formula, space group, case, theory, remark, result, measured
ordered Mg0.2Hg0.8Se, F222, -, r2SCANh, -, calculated widest gap near the Fermi level 0.331 eV; calculated gap between filled and empty levels 0.331 eV, -
Y2CoAl4Ge2, I4/mmm, -, DFT (LDA), -, density of states within about 0.2 eV of the Fermi level 0.249 states/eV per atom, -
Ca3 Cu1 Mg1 Se5, Imm2, -, DFT-r2SCAN, -, volume 23.4 Å³ per atom, -
chalcopyrite CuGaTe2, -, "Mn substituting for Ga, 1 in 10", r2SCANh, -, calculated widest gap near the Fermi level 0.928 eV; largest spin moment on one atom 4.344 μB, "undoped CuGaTe2 (chalcopyrite, I-42d): band gap = 1.18 eV"
As1 Cu1 Pd1 Sb1 Sr1, P4/nmm, "(100) surface, 4.5 Å film", PBEsol+DMFT, -, largest lasting moment of a d shell in the paramagnet 0.019 μB; largest instantaneous moment of a d shell 0.652 μB; mass enhancement of the quasiparticles 1.006, -
CaAlSiO4F, C2/c, "Ni substituting for Al, 1 in 6", TASK, -, net spin moment of the cell 3.01 μB; largest spin moment on one atom 2.084 μB, -
Al3 Rh2 Ru1, P4/mmm, -, DFT-HSE06, -, density of states within about 0.4 eV of the Fermi level 0.195 states/eV per atom, -
Al3 Co1 Cu1 Ni1, P4mm, "(110) surface, 8.1 Å film", DFT-PBEsol, -, mean distance to the nearest neighbour 2.430 Å; distance between the film's outermost nuclei 6.280 Å; shortest distance between two atoms 2.348 Å, -
Ca2 O7 Ru2, I4_1/amd, "P substituting for O (next to 2 Ru), 1 in 28", DFT (LDA), -, density of states within about 0.4 eV of the Fermi level 0.580 states/eV per atom, -
Co4 Mo1 Nb1, P-6m2, -, DFT-r2SCAN, -, lattice constant a 4.674 Å; lattice constant c 7.646 Å, -
Al1 B2 Fe2, Cmmm, -, DFT (LDA), -, density of states within about 0.4 eV of the Fermi level 0.481 states/eV per atom; spin polarisation near the Fermi level -11.76 %; largest spin moment on one atom 1.290 μB, "ordered moment = 1.3 μB (for Fe, at 8 K, by neutron diffraction, on a powder)"
MoSi2-type OsAl2, -, "(001) surface, 16.6 Å film", DFT-r2SCAN, -, surface energy 2.14 J/m², -
fluorite-type PtAl2, Fm-3m, "Ge substituting for Pt, 1 in 16", DFT-HSE06, doubtful, substitution energy 2.09 eV, -
P1 Rb6 Te5 Zn3, P1, middle pair, DFT (LDA), doubtful: it includes the strain energy of another functional's geometry, interaction energy of the pair (negative for attraction) -0.063 eV, -
M-YTaO4, C2/c, "Sr substituting for Ta, 1 in 4", DFT-HSE06, -, calculated widest gap near the Fermi level 2.844 eV; calculated gap between filled and empty levels 0.200 eV; net spin moment of the cell 3 μB; largest spin moment on one atom 0.606 μB, undoped YTaO4 (C2/c): band gap = 5.0 eV (transmittance)
Cd2 Se3 Zn1, P31m, "(10-10) surface, 12.6 Å film", HISS, -, ionization potential 6.70 eV, -
Ru2 W1 Zn1, Fm-3m, -, PET-OMat-S (machine-learned potential), -, energy of formation -0.10 eV per atom, -
Cu2 Sn4 Sr3, C2/m, "(110) surface, 8.5 Å film", BEEF-vdW, -, work function 3.72 eV, -
Li2 O4 Se1, P4_122, -, DFT-PBEsol, doubtful, energy of formation -1.41 eV per atom, "Li2 O4 Se1 (R-3): formation enthalpy = -1127.7 kJ/mol (single crystal, 298.15 K, solution calorimetry)"
SrH4N2, I41/amd, "(110) surface, 5.8 Å film", DFT (LDA), -, calculated band gap 2.41 eV, -
O4 Pu1 Sr1, R-3m, "(11-20) surface, 3.9 Å film", LDA+U, -, net moment 0.33 μB per atom, -
Li9NS3, Pm-3m, "neutral N-on-S antisite, 52-atom cell", DD-r2SCANH, doubtful, calculated widest gap near the Fermi level 2.752 eV, -
In2 Mg1 Sc3, P-3m1, "(10-10) surface, 8.6 Å film", DFT-PBEsol, -, calculated band gap 0.00 eV, -
Bi1 La3 Sn4, I4/mcm, "Sb substituting for Bi, 1 in 4", DFT-r2SCAN, -, substitution energy -0.56 eV, -